Simulation summary

[r2SCAN] Ba2SeH2 (I4/mmm, tetragonal), (100) biaxial strain, ε = -0.5% (remark: without LO-TO splitting): highest-frequency Γ mode without LO–TO splitting = 863 cm-1
[r²SCAN+SOC] Ti2TaNbCu8 (C2/m), +2% biaxial strain in the (010) plane: density of states within about 0.4 eV of the Fermi energy = 0.421 states/eV per atom
[r2SCAN] Cs2Cd2SSe2 (C2/m, monoclinic), (100) biaxial strain, ε = -2% (remark: without LO-TO splitting): highest-frequency Γ mode without LO–TO splitting = 336 cm-1
[PET-OMat-S (machine-learned potential)] Sn2As2Te5 (Cm, monoclinic) (remark: without LO-TO splitting): highest-frequency Γ mode without LO–TO splitting = 172 cm-1
[HSE06] wurtzite zinc telluride, at 0.5 GPa: calculated min. direct gap = 2.306 eV; vs experiment: ZnTe (P63mc): band gap = 2.3 eV (nanostructure, micro-photoluminescence of single nanowires at room temperature)
[HSE12s+SOC] Pb3Sn2Se5 (Immm, orthorhombic) (remark: doubtful: the gap is so narrow that the bands may be crossed or inverted): calculated VBM–CBM gap = 0.09 eV
[PBEsol+D3(BJ)] RbKCaH4 (I4mm, tetragonal): mean atomic volume = 18.8 Å^3/atom
[RPA@r²SCAN] ordered ZrS0.5SeTe0.5 (P3m1, trigonal): formation enthalpy = -1.44 eV atom⁻¹
[r2SCAN] Ti3InN (Pm-3m), +4.5% uniaxial strain along [001] (remark: without LO-TO splitting): highest-frequency Γ mode without LO–TO splitting = 614 cm-1
[PBEsol] Ru2NiPtO8 (Immm, orthorhombic): density of states within about 0.4 eV of the Fermi energy = 0.564 states/eV per atom, electron spin polarization in an energy window around E_F = 16.18 %, isotropic shear modulus μ (Hill approximation) = 88.13 GPa, E_VRH = 235.0 GPa, highest spin magnetic moment among all atomic sites = 1.037 μ_B, Poisson's ratio (Hill) = 0.333
[MACE-MPA-0+D3(BJ) (machine-learned potential)] Sn2TiS2Se4 (P-3m1) (remark: without LO-TO splitting): highest-frequency Γ mode without LO–TO splitting = 298 cm-1
[optB88-vdW] LuHfZr2N (P4/mmm, tetragonal) (remark: doubtful: it includes the strain energy of another functional's geometry): formation enthalpy = -0.73 eV atom⁻¹